| Crystal | Space group | Case | Functional | Remark | Result | experiment |
|---|---|---|---|---|---|---|
| LuSF | R-3m | - | r²SCAN+D3(BJ)-ATM | - | mean electron effective mass 0.55 m_e | - |
| Ir3AgCu2Al2 | Pmmm | - | GGA-PBEsol | - | formation energy -0.3 eV/atom | - |
| V2Mn3Au | P63/mmc | on the lattice of Nb2Mn3Au | GGA-PBEsol | - | density of states within about 0.4 eV of the Fermi level 1.325 states/eV per atom; shear modulus (Hill average) 67.15 GPa; Young's modulus (Hill average) 176.1 GPa; elastic constant C11 244.8 GPa; elastic constant C12 92.90 GPa; elastic constant C13 116.3 GPa | - |
| fergusonite LaNbO4 | C2/c | +0.75% shear strain between [100] and [010] | HSE | - | computed band gap 5.5 eV | unstrained LaNbO4 (monoclinic fergusonite, C2/c): band gap = 4.35 eV (powder, UV-vis diffuse reflectance) |
| TiMn2Te6 | C2/m | - | rev-vdW-DF2 | - | shortest distance from Te to its first shell of neighbours 2.648 Å; longest distance from Te to its first shell of neighbours 2.765 Å | - |
| YV2Ru3 | P4/mmm | at 12 GPa | r²SCAN | - | volume 15 Å³/atom | - |
| monoclinic FeNbO4 | P2/c | - | HSE | - | computed band gap 3.2 eV | optical gap = 2.04 eV (monoclinic, powder, diffuse reflectance) |
| Cu2HgPbS2Te2 | Fmm2 | - | HSE | - | computed band gap 0.0 eV | - |
| Pt6CuSb | P4/mmm | P4/mmm order with 67% unlike pairs | MACE-MPA-0 (machine-learned potential) | - | volume 16 Å³/atom | - |
| MoFeIr2 | P4/mmm | -2.4% uniaxial strain along [001] | r²SCAN | - | density of states within about 0.2 eV of the Fermi level 0.663 states/eV per atom; mean Fermi velocity 4.207 10⁵ m/s; energy relative to the unstrained cell 10.76 meV/atom; uniaxial stress, positive in tension -10.50 GPa | - |
| Rb2MnCl6 | Fm-3m | spins parallel | PBEsol+U | - | net magnetic moment 0.3 μB/atom | - |
| Mo4Co2NiRu | Pmm2 | - | HSE | - | density of states within about 0.4 eV of the Fermi level 0.712 states/eV per atom | - |
| Mg2SnTe4 | I-42m | - | optPBE-vdW | - | mean electron effective mass 0.54 m_e | - |
| Y2HgAl | P4/mmm | on the lattice of Y2ZnAl | MS1 | - | density of states within about 0.2 eV of the Fermi level 0.480 states/eV per atom; mean Fermi velocity 4.227 10⁵ m/s | - |
| chalcopyrite AgGaS2 | I-42d | -0.8% biaxial strain in the (100) plane | r²SCAN | - | hole mass (harmonic mean over directions) 0.537 m_e; energy relative to the unstrained cell 0.628 meV/atom; mean in-plane stress, positive in tension -0.551 GPa | - |
| PtPd2Au | P4/mmm | +3% biaxial strain in the (001) plane | HSE12s+SOC | - | volume 16 Å³/atom | - |
| MoSn2S2Se4 | P3m1 | at 3 GPa | r²SCAN+rVV10 | - | computed band gap 0.0 eV | - |
| Cs2Cd2PBi | P4mm | - | r²SCAN | - | volume 34 Å³/atom | - |
| CaYSe2 | R-3m | - | r²SCAN | - | volume 25 Å³/atom | - |
| TiMoCo | P3m1 | - | mBEEF | - | net magnetic moment 0.6 μB/atom | - |
| Sr2GeO4 | Ama2 | - | SCAN | - | hole mass (harmonic mean over directions) 1.077 m_e | - |
| CoAuSn | I4/mmm | at 3 GPa | r²SCAN | - | density of states within about 0.2 eV of the Fermi level 0.681 states/eV per atom | - |
| PtLi8 | I4/mmm | - | r²SCAN | - | computed band gap 0.0 eV | - |
| Ca2PbI6 | P-31m | - | r²SCAN+D3(BJ) | - | hole mass (harmonic mean over directions) 1.479 m_e; shear modulus (Hill average) 7.28 GPa; Young's modulus (Hill average) 18.44 GPa; elastic constant C11 30.72 GPa; elastic constant C12 8.67 GPa | - |
| PbCdSe2 | Pmmn | - | LDA (VWN) | - | computed smallest direct gap 0.729 eV | - |
| HfCoNi4 | F-43m | - | PET-OMat-S (machine-learned potential) | without LO-TO splitting | highest zone-center phonon frequency 404 cm-1 | - |
| MgPbSSe | R3m | - | GGA-PBEsol | - | elastic Debye temperature 267.7 K | - |
| chalcopyrite CdSiP2 | - | -1.6% uniaxial strain along [110] | GGA-PBEsol | - | computed band gap 1.3 eV | unstrained CdSiP2 (I-42d): band gap = 2.2 eV |
| YCuSe2 | C2/m | - | GGA-PBEsol | - | mean electron effective mass 0.69 m_e | - |
| Mg2Zn3SSe4 | R3m | +1.5% biaxial strain in the (10-10) plane | HSE | - | computed smallest direct gap 2.542 eV | - |
| SrY2Cl8 | P4/mmm | - | MS2 | - | computed band gap 3.7 eV | - |
| Cd2ZnS3 | I4/mmm | - | r²SCAN-L | - | computed band gap 0.5 eV | - |